DFT results

| Compound | Symmetry | Case | expt. | Theory | Remark | Volume per atom [Å3/atom] |
|---|---|---|---|---|---|---|
| orthorhombic SiO2 | Ima2, orthorhombic | at 8 GPa | SiO2 (P3221) at ambient pressure: volume 12.54 Å³/atom (diffraction) | PET-OMAD-S (machine-learned potential) | - | 12.4 |
| SnPN3 | Amm2 | - | - | PET-OMat-S (machine-learned potential) | - | 14.1 |
| hexagonal Mn2P | P-62m, hexagonal | spins ferromagnetic | Mn2P (P-62m): volume 12.26 Å³/atom (diffraction) | LDA | doubtful: it relaxed to a cell whose proportions differ from the given one's by over 8% | 10.7 |
| Ba2LaNbO6 | C2/m | -3% biaxial strain in the (001) plane | unstrained Ba2LaNbO6 (C2/m): volume 16.10 Å³/atom (diffraction) | PBE | - | 16.0 |
| cinnabar HgTe | P3121 | at 4 GPa | HgTe (F-43m) at ambient pressure: volume 33.70 Å³/atom (diffraction) | PBEsol | - | 26.9 |
| hexagonal Ni3As | P6_3/mmc, hexagonal | - | - | r²SCAN | - | 11.2 |
| tetragonal VYNaO4 | I4mm, tetragonal | - | - | PBE | - | 11.8 |
| In8P3As2Sb3 | Pm | -3% biaxial strain in the (100) plane | - | SevenNet-0 (machine-learned potential) | - | 29.9 |
| tetragonal Cd6S3Se2Te | P4/mmm, tetragonal | at 8 GPa | - | CHGNet 0.3.0 (machine-learned potential) | - | 21.3 |
| monoclinic GaAlAs2 | Cm, monoclinic | Cm order with 44% unlike pairs | - | GFN1-xTB (tight binding) | - | 22.8 |
| NaLiO2 | P63/mmc | - | - | PET-OMAD-S (machine-learned potential) | - | 10.5 |
| LuYCo4 | F-43m | +1% uniaxial strain along [110] | - | PBE | - | 15.0 |
| tetragonal ZnPb2N2 | I4/mmm, tetragonal | at 2.5 GPa | - | PET-OMAD-S (machine-learned potential) | - | 17.3 |
| hexagonal SnC | P6_3mc, hexagonal | - | - | PBE | - | 16.3 |
| tetragonal In5P4As | I-4m2, tetragonal | +0.75% biaxial strain in the (001) plane | - | PBE+D4 | - | 26.5 |
| orthorhombic VNiSe4 | Cmmm, orthorhombic | at 5 GPa | - | PET-OMat-S (machine-learned potential) | - | 19.0 |
| RbCuAl2O4 | P-6m2 | at 9 GPa | - | PET-MAD-S 1.6 (machine-learned potential) | - | 11.0 |
| tetragonal Ni2PdCo2Fe5 | P4/mmm, tetragonal | - | - | PBE | - | 12.0 |
| Hf5ZrN6 | P2/m | +2% biaxial strain in the (001) plane | - | r²SCAN | - | 11.9 |
| K6Si2O7 | P21/c | - | volume 17.05 Å³/atom (diffraction) | r²SCAN | - | 17.0 |
| trigonal Cu2MgSiO4 | P-3m1, trigonal | - | - | rigid-ion Morse (force field) | - | 11.0 |
| YInGa2O6 | Cm | +2.4% uniaxial strain along [100] | - | PBE | - | 12.9 |
| trigonal Cs3SbAsBr9 | P3m1, trigonal | - | - | PBE | - | 39.1 |
| hexagonal VWS4 | P-6m2, hexagonal | - | - | PBE+D3(BJ) | - | 17.0 |